Task: estimate the PBE0@PBE result for orthorhombic ZnGeN2.
Answer: calculated bandgap 3.95 eV
Experimentally, it has a band gap of 3.2 eV (powder, diffuse reflectance at room temperature).

Task: estimate the GGA-PBEsol result for InGa2P3 [P3m1].
Answer: second-order elastic constant C33 158.1 GPa, second-order elastic constant C44 38.51 GPa, polycrystalline Poisson's ratio ν (Hill average) 0.261, Vickers hardness (empirical model) 6.577 GPa, longitudinal wave speed cL in a polycrystal 5.526 km/s and transverse acoustic velocity vT in polycrystalline form 3.144 km/s

Task: estimate the rev-vdW-DF2 result for CrSBr [Pmmn, #59].
Answer: atomic volume 22.0 A^3/atom

Task: estimate the GGA-PBE result for Sn5C3Ge2 [P3m1, #156].
Answer: atomic volume 21.3 A^3/atom